## rutile HfO2
PBEsol results
average ε_∞: 4.724
orientationally averaged refractive index in the long-wavelength limit: 2.173
refractive index difference n_e − n_o: 0.134
measured: HfO2 (phase not stated): electronic permittivity 4 (from refractive index squared), refractive index 1.95 (infrared)

## rutile TiO2 [P42/mnm]
PBE results
average ε_∞: 7.685
orientationally averaged refractive index in the long-wavelength limit: 2.772
measured: electronic permittivity 6.34 (average over crystal directions), refractive index 2.616 (rutile, at 589 nm, lower of two principal indices)

## HfZrO4 [I-4m2], 1 + 1 superlattice
PBEsol results
average ε_∞: 4.271

## trigonal Mo2S2TeSe [P3m1], 1/1 superlattice
PBE+D3(BJ) results
remark: doubtful
average ε_∞: 15.32
orientationally averaged refractive index in the long-wavelength limit: 3.914